Computed values

- ReW3V4Zr4 (space group C2/m), +2% uniaxial strain along [100]: AM05 elastic strain energy 3.314 meV per atom, stress along the uniaxial loading direction (positive for tension) 3.094 GPa
- Sc3AlN4 (space group P4/mmm), -1.2% uniaxial strain along [110]: PBEsol unit cell dimension a 3.097 Å, cell parameter along the c axis 8.742 Å, ρ 4.316 g/cm^3, mean distance to the closest neighbouring atom 2.117 Å, minimum distance from Sc to its nearest neighbors 2.114 Å, d_max from Sc to its first coordination shell 2.288 Å
- hcp elemental silver (space group P63/mmc): PBEsol V/N 16.7 A^3/atom [measured: volume 17.81 Å³/atom (diffraction)]
- ReNbSi (space group P-62m): PBEsol ρ 11.59 g/cm^3, mean distance to the closest neighbouring atom 2.525 Å, unit cell dimension a 6.829 Å, cell parameter along the c axis 3.269 Å, average Re-site bond length (12 nearest neighbors) 2.784 Å [measured: a = 6.719, c = 3.485 Å (hexagonal ZrNiAl-type, 300 K, powder XRD)]
- Ti2TaHfSi4 (space group Pmmm): PET-OMat-S (machine-learned potential) formation energy per atom -0.42 eV/atom
- Ni7Pd (space group Pmmm), +1.5% biaxial strain in the (001) plane, other dimensions held: PBE mean distance to the closest neighbouring atom 2.480 Å, minimum distance from Ni to its nearest neighbors 2.460 Å, d_max from Ni to its first coordination shell 2.843 Å
- CuMg4As3 (space group P-6m2): revPBE V/N 22.6 A^3/atom
- SnHfS4 (space group P-3m1), at 1 GPa: GW (G0W0 from LDA) calculated smallest direct gap 2.481 eV
- NiCo5Pd2 (space group P3m1): LDA formation energy per atom 0.08 eV/atom
- SnPbSSe (space group R3m), +1% biaxial strain in the (0001) plane: PBEsol strain perpendicular to the (0001) plane -1.089 %
- Ge3Sb2S3Te3 (space group Cm), +1.5% biaxial strain in the (100) plane, other dimensions held: SevenNet-l3i5 (machine-learned potential) elastic strain energy 2.286 meV per atom, average in-plane normal stress (+ tensile, − compressive) 0.816 GPa
- NbLuN2F2 (space group P-4m2): PBE (remark: doubtful) average electron effective mass 0.75 m_0
- Ba3ZrTi2O9 (space group Pmm2), +3.38% shear strain between [100] and [010]: rigid-ion Morse (force field) (remark: doubtful) elastic strain energy 5.308 meV per atom, stress in shear 3.721 GPa
- cubic lead hafnate (space group Pm-3m), started as Pmmm: LDA V/N 13.5 A^3/atom [measured: PbHfO3 (Pbam): volume 14.12 Å³/atom (diffraction)]
- MgInTe2I (space group P2/m): PBEsol V/N 32.1 A^3/atom
- ZnCo3N (space group Pm-3m): PET-OMat-S (machine-learned potential) (remark: without LO-TO splitting) highest optical phonon frequency at Γ 584 1/cm
- rock-salt zinc telluride (space group Fm-3m): PBEsol ρ 7.059 g/cm^3, mean distance to the closest neighbouring atom 2.831 Å, unit cell dimension a 5.663 Å, average Zn-site bond length (6 nearest neighbors) 2.831 Å [measured: ZnTe (cubic, F-43m): density 5.636 g/cm³ (single crystal, 298 K)]
- NbTa2P3 (space group P-6m2): PET-OMAD-S (machine-learned potential) C44 183.4 GPa
- C14 Co2Ta: WC N(E) within ~0.4 eV of EF 1.397 states/eV per atom
- AuRhGe2 (space group Pmn21): PET-OMAD-S (machine-learned potential) lowest q = 0 optical phonon frequency ν_opt (minus sign if imaginary) 57.60 1/cm
- Sn3GeS2Se6 (space group P-3m1), -0.8% biaxial strain in the (0001) plane: PBE+D3(BJ) V/N 23.8 A^3/atom
- ordered Sn0.5Ge0.5Te (space group C2/m): HSE06@PBE (remark: doubtful: the step to a band edge, which was taken from another method's bands, may not hold here) calculated energy band gap 0.41 eV
- TiZrHf2O8 (space group I-42m), +2% biaxial strain in the (001) plane: revPBE calculated energy band gap 3.23 eV
- Bi4PO4Cl (space group C2/m): GLLB-SC calculated smallest direct gap 1.365 eV